We ran GGA-PBEsol on Ir2Si (P63/mmc) (at 5 GPa) and found that its lowest ω_opt(Γ) (< 0 if imaginary) is -138.8 cm⁻¹. We ran DFT-LDA on TiCu (P4/nmm) and found that its lowest ω_opt(Γ) (< 0 if imaginary) is 187.7 cm⁻¹. We ran GGA-PBE on NaFeSn₂O₆ (C2/c, monoclinic) (↑↓↑↓ spin stacking of (001) planes) and found that its highest spin moment of any atom is 4.114 μ_B. We ran DFT-LDA on rutile SnO2 (P42/mnm) (-0.8% biaxial strain in the (001) plane) and found that its E_strain is 1.516 meV per atom and its mean biaxial stress (tension positive) is -2.614 GPa. We ran GGA-PBEsol on ZrMoN₂ (P6̄m2, hexagonal) (pressurized to 7.5 GPa) and found that its mean density of states in a window of roughly ±0.2 eV centred on EF is 0.532 states/eV per atom. We ran GGA-PBE on ordered W₀.₇₅Mo₀.₂₅O₃ (P4, tetragonal) (uniaxial strain ∥ [001]: -3%) and found that its average electron effective mass is 0.23 m_0. We ran GGA-PBEsol on tungsten mononitride (WN) (P6₃/mmc, hexagonal) and found that its crystal density is 16.47 g/cm³, its mean NN distance is 2.159 Å, its lattice constant a is 2.832 Å, its length of lattice vector c is 11.49 Å and its d_min(W–any atom) is 2.141 Å. Measurements on WN (hexagonal, P-6m2) find a density of 15940 kg/m³. We ran GGA-PBE on BaCd2Sb2 (P-3m1) and found that its volume per atom is 33.3 Å^3/atom. We ran PET-OMAD-S (machine-learned potential) on RhHgPb4 (I422) (+1.5% uniaxial strain along [100], other dimensions held) and found that its E_strain is 1.446 meV per atom and its axial stress under uniaxial loading (tensile positive) is 1.225 GPa. When TiN (Fm-3m) (on the lattice of HfN) is calculated with SevenNet-0 (machine-learned potential) (remark: without LO-TO splitting), the highest phonon wavenumber at q = 0 (without LO–TO splitting) is 200 cm⁻¹. We ran PBE+U on MnCrGaO4 (Imma) and found that its highest spin moment of any atom is 4.520 μ_B. We ran PET-OMAD-S (machine-learned potential) on palladium (Pd) (Fm3̄m, cubic) (-1% equibiaxial strain in (001)) and found that its E_strain is 0.789 meV per atom and its mean biaxial stress (tension positive) is -0.878 GPa. When ordered Cs₀.₅Na₀.₅PbCl₃ (P4/mmm, tetragonal) is calculated with WC, the direction-averaged hole mass mh (harmonic mean) is 0.183 m_0. We ran HSE06@PBE on Cs3BrI2 (C2/m) (+1% biaxial strain in the (010) plane) and found that its calculated band-gap energy is 4.85 eV. When Ni₄Ag₃In₃ (P2/m, monoclinic) is calculated with MACE-MPA-0 (machine-learned potential), the volume per atom is 17.4 Å^3/atom. When LiNi₂InF₈ (I422, tetragonal) is calculated with PBE+U, the highest spin moment of any atom is 1.878 μ_B. We ran HSE06@PBE on MoSSe (P6̄m2, hexagonal) (+3% strain along the [112̄0] axis, no transverse cell relaxation) and found that its calculated band-gap energy is 0.95 eV. Experimentally, MoSSe (P3m1) has a band gap of 1.96 eV (film, 1 layer, 13 K, scanning tunnelling spectroscopy). When E-phase TiNiSi (-2% equibiaxial strain in (001)) is calculated with GGA-PBE, the mean density of states in a window of roughly ±0.4 eV centred on EF is 0.537 states/eV per atom, the E_strain is 11.51 meV per atom and the mean biaxial stress (tension positive) is -6.917 GPa. We ran GGA-PBE on ordered Cs₀.₅Na₀.₅F (R3̄m, rhombohedral) (+0.5% equibiaxial strain in (0001)) and found that its volume per atom is 20.2 Å^3/atom. We ran r2SCAN+D3(BJ) on HgBrI (P4̄m2, tetragonal) and found that its volume per atom is 37.1 Å^3/atom. We ran PBE+D3(BJ) on ordered W₀.₇₅Mo₀.₂₅S₀.₇₅Se₁.₂₅ (P3m1, trigonal) (uniaxial strain ∥ [112̄0]: -2%) and found that its E_strain is 5.251 meV per atom and its axial stress under uniaxial loading (tensile positive) is -4.473 GPa. We ran DFT-LDA on ordered GeS₀.₂₅Se₀.₇₅ (Pm, monoclinic) (remark: doubtful: it includes the strain energy of another functional's geometry) and found that its formation enthalpy is -0.24 eV/atom. When ordered HfS₀.₄Se₁.₆ (P3̄m1, trigonal) (+3% equibiaxial strain in (0001)) is calculated with PET-OMat-S+D3(BJ) (machine-learned potential), the E_strain is 18.31 meV per atom and the mean biaxial stress (tension positive) is 3.925 GPa. We ran r²SCAN on AgCu5Sn2 (Pmm2) (-0.8% biaxial strain in the (001) plane) (remark: doubtful: the k-mesh, or the interpolation on it, may be too coarse) and found that its E_strain is 0.944 meV per atom.